Computed values

LDA run on TiCrP8 (C2) (remark: doubtful: it includes the strain energy of another functional's geometry) finished: formation energy = -0.40 eV/atom
PBEsol run on TiN (P63/mmc), under 1.5 GPa finished: density of states within about 0.2 eV of the Fermi level = 0.456 states/eV per atom
r2SCAN run on TiFe6Ge6 (Immm) finished: density of states within about 0.4 eV of the Fermi level = 0.478 states/eV per atom, spin polarisation near the Fermi level = -20.69 %, largest spin moment on one atom = 2.467 μB [lab value: TiFe6Ge6 (P6/mmm): ordered moment 1.68 μB (for Fe, 2 K, powder neutron diffraction)]
PBEsol run on FeAg2CuO4 (P2/m), shear strain of +2.25% between the [010] and [001] directions finished: mean distance to the nearest neighbour = 1.938 Å, shortest distance from O to its first shell of neighbours = 1.868 Å, longest distance from O to its first shell of neighbours = 2.143 Å
PET-OMat-S (machine-learned potential) run on ZnCN2 (P63/mmc) finished: bulk modulus = 100 GPa
HSE12s run on Ta2W3Mo2 (R-3m), -1% biaxial strain in the (0001) plane finished: density of states within about 0.2 eV of the Fermi level = 0.282 states/eV per atom, energy relative to the unstrained cell = 4.229 meV/atom, mean in-plane stress, positive in tension = -4.257 GPa
PBEsol run on Ce2Se2BrCl (P-4m2) finished: density of states within about 0.2 eV of the Fermi level = 2.860 states/eV per atom, spin polarisation near the Fermi level = 97.76 %, largest spin moment on one atom = 0.933 μB
PBEsol run on MnZnS2 (P3m1), spins alternating (10-10) planes finished: magnetic moment = 0.00 μB/atom